First-principles data

Calculations on Sn₂Ge₅Si [No. 156] (+3.38% shear, axes [112̄0] and [11̄00]) with PBEsol yield a mean distance to the nearest neighbour of 2.512 Å, a shortest distance from Si to its first shell of neighbours of 2.480 Å and a longest distance from Si to its first shell of neighbours of 2.588 Å.

Calculations on an isolated sheet of nickel(II) fluoride with PBEsol yield a net moment of 0.7 μB per atom.

Calculations on B3 aluminum antimonide (ε_[111] = -1%, uniaxial) with PBE+D3(BJ) (remark: doubtful: the k-points may have missed a band edge, or a crossing of bands) yield a mean electron mass of 0.34 electron masses. In the lab, unstrained AlSb (zincblende, F-43m) shows an electron mass of 0.39 m_e.

Calculations on cementite-type nickel carbide with r²SCAN yield a density of states within about 0.4 eV of the Fermi level of 0.550 states/eV per atom.

With PBEsol, we obtain for In₅P₃Bi₂ [No. 119] a bulk modulus of 51 GPa.

With MACE-MPA-0 (machine-learned potential), we obtain for SrTiN₂ (strontium titanium nitride) [No. 129] a shear modulus (Hill average) of 40.97 GPa, a Young's modulus (Hill average) of 109.7 GPa, an elastic constant C11 of 152.3 GPa, an elastic constant C12 of 136.3 GPa, an elastic constant C13 of 60.52 GPa and an elastic constant C33 of 203.7 GPa.

With PBE, we obtain for PbMgO₂ (lead magnesium oxide) [No. 129] an energy of formation of -1.6 eV per atom.

Calculations on Ga₃AlB₂N₆ [No. 8] with LDA yield a volume of 9 Å³ per atom.

With LDA, we obtain for lanthanum scandate [No. 156] a calculated band gap of 3.5 eV. In the lab, LaScO3 (Pnma) shows a band gap of 6.0 eV (onset of optical conductivity).

With SCAN, we obtain for thallium(I) hexafluorosilicate [No. 225] a mean electron mass of 0.55 electron masses.

Calculations on InAl2GaAs3Sb [P1] (P1 order with 54% unlike pairs) with PET-MAD-S 1.6 (machine-learned potential) yield an energy of formation of -0.4 eV per atom.

With PBEsol, we obtain for CdZnSc4O8 [F-43m] (+4.5% shear strain between [110] and [001]) a calculated band gap of 2.9 eV.

Calculations on an isolated sheet of InSbSe₃ (keeping the BiSbSe₃ lattice) with PBE (remark: doubtful) yield an electron affinity of 5.3 eV.

Calculations on WC-type NbN [P-6m2] (+2% uniaxial strain along [0001]) with PBEsol yield a density of states within about 0.2 eV of the Fermi level of 0.104 states/eV per atom, an energy relative to the unstrained cell of 9.349 meV/atom and a uniaxial stress, positive in tension of 14.48 GPa.

With HSE06@PBE, we obtain for rock-salt silver(I) chloride [No. 225] (ε_biax = -3% in the (111) plane) a calculated band gap of 2.3 eV. Measurements on unstrained AgCl (rock salt, Fm-3m) find a band gap of 3.25 eV (indirect).

Calculations on barium metal [No. 229] with r²SCAN yield a density of states within about 0.2 eV of the Fermi level of 1.252 states/eV per atom, a mean Fermi velocity of 3.760 10⁵ m/s, a Drude plasma energy (mean over directions) of 2.899 eV and a resistivity times mean free path, ρλ (mean over directions) of 25.57 10⁻¹⁶ Ω m².

With PBEsol, we obtain for hcp Tc [P63/mmc] (-1.2% uniaxial strain along [1-100]) a lattice constant a of 2.702 Å, a lattice constant c of 4.365 Å, a density of 11.68 g/cm³, a mean distance to the nearest neighbour of 2.683 Å, a shortest distance from Tc to its first shell of neighbours of 2.683 Å and a longest distance from Tc to its first shell of neighbours of 2.737 Å. Measurements on unstrained Tc (P63/mmc) find a density of 11.5 g/cm³ (at STP). Measurements on unstrained Tc (hexagonal, P63/mmc) find a = 2.74, c = 4.398 Å (X-ray diffraction).

Calculations on MoWTe₄ (molybdenum tungsten telluride) [No. 187] with r2SCAN+rVV10 (remark: doubtful: it includes the strain energy of another functional's geometry) yield an energy of formation of -0.2 eV per atom.

Calculations on Hg₆SeS₂Te₃ [No. 157] with SevenNet-0 (machine-learned potential) yield a shear modulus (Hill average) of 5.96 GPa, a Young's modulus (Hill average) of 16.96 GPa, an elastic constant C11 of 44.07 GPa, an elastic constant C12 of 33.89 GPa, an elastic constant C13 of 29.65 GPa and an elastic constant C33 of 52.82 GPa.

Calculations on Ca₃Ag₃As₂P [No. 190] with HSEsol (remark: doubtful: it includes the strain energy of another functional's geometry) yield an energy relative to the P-62m order of -5.500 meV/atom.

Calculations on TiSn₃S₄Se₄ [No. 156] with LDA (remark: doubtful: the gap is so narrow that the bands may be crossed or inverted) yield a calculated smallest direct gap of 0.258 eV.

Calculations on WVS3Se [P3m1] (+3% uniaxial strain along [11-20]) with HSE03 yield a largest spin moment on one atom of 1.020 μB.

With LDA, we obtain for VCrB₇C [No. 6] a density of states within about 0.2 eV of the Fermi level of 0.117 states/eV per atom.

Calculations on the Ag-Cu-Ni-In compound Ag₃Cu₂NiIn₂ [No. 38] with PBEsol yield a density of 9.868 g/cm³, a mean distance to the nearest neighbour of 2.697 Å, a lattice constant a of 4.511 Å, a lattice constant b of 5.603 Å, a lattice constant c of 9.838 Å and a mean distance from the In site to its 12 nearest neighbours of 2.819 Å.